With r2SCAN+D3(BJ), we obtain for tetragonal BiBrCa₄STe (space group I4̄m2) a formation enthalpy of -1.9 eV atom⁻¹.
Calculations on orthorhombic Al₃As₂GaP₂ (space group Pmm2) (under 6 GPa) with DFT (r2SCAN) yield a cell parameter a of 3.860 angstrom, a lattice parameter b of 3.860 angstrom, a unit cell dimension c of 10.88 angstrom, a density of 3.712 g cm⁻³, a ⟨d_NN⟩ of 2.354 angstrom and a min. Al–1NN distance of 2.331 angstrom.
Calculations on CaPt3Al2 (space group P6/mmm) with DFT-LDA yield an atomic volume of 17 Å^3/atom.
With DFT (r2SCAN), we obtain for orthorhombic AlLa₅ (space group Cmmm) (remark: doubtful: two programs disagree under PBEsol) a lattice parameter b of 15.99 angstrom.
Calculations on Mg3ZnNi2In3 (space group P-62m) with DFT (PBEsol) yield a DOS within ~0.2 eV of E_F of 0.257 states/eV per atom.
With HSE06+BSE, we obtain for cubic double perovskite AlO₆Sr₂Ta a lowest direct exciton binding energy of 0.750 eV and a BSE refractive index at 589 nm of 2.140.
Calculations on tetragonal Al₃Rh₄W (space group P4/mmm) with DFT (PBEsol) (remark: without LO-TO splitting) yield a highest optical phonon frequency at Γ of 401 cm^-1.
With DFT-LDA, we obtain for Ge4S7Te (space group Pm) (on the lattice of Hf4S7Te) a DOS within ~0.4 eV of E_F of 0.245 states/eV per atom.
With r2SCAN+rVV10, we obtain for ilmenite-type Cl₃MnNa (biaxial ε_∥ = +3%, (112̄0) plane) a magnetization M of 1.0 μ_B/atom.
Calculations on Ba2SrSO6 (space group Fm-3m) (at 3 GPa) with HSE06+BSE yield a lowest direct exciton binding energy of 0.687 eV and a BSE refractive index at 589 nm of 2.043.
With SCAN+rVV10, we obtain for Cu2Ga2Te3Se (space group C2) (remark: doubtful: it includes the strain energy of another functional's geometry) a formation enthalpy of -0.3 eV atom⁻¹.
With r2SCAN+rVV10, we obtain for orthorhombic La₂NO₃Pt₂ (space group Fmmm) a DOS within ~0.2 eV of E_F of 0.201 states/eV per atom.
With DFT-LDA, we obtain for dolomite CaMgC2O6 (space group R-3) (+1.5% uniaxial strain along [0001]) a strain energy E_s of 0.606 meV/atom and a uniaxial stress (tension positive) of 1.262 GPa.
Experiment gives unstrained CuInS2 (I-42d) a highest zone-centre phonon of 328 cm⁻¹ (infrared spectroscopy). With SevenNet-0+D3(BJ) (machine-learned potential), we obtain for trigonal CuInS₂ (space group P3m1) (at the lattice parameters of YCuS₂) (remark: without LO-TO splitting) a highest optical phonon frequency at Γ of 307 cm^-1.
Calculations on triclinic C₄F₁₂P₂ (space group P1̄) (under 1 GPa) with HSE06+D3(BJ) yield an atomic volume of 13 Å^3/atom.
Calculations on alpha-GeTe (space group R3m) (-0.5% uniaxial deformation along [11̄00]) with MACE-MPA-0 (machine-learned potential) yield a softest optical mode frequency at q = 0 (negative if unstable) of 108.8 cm^-1.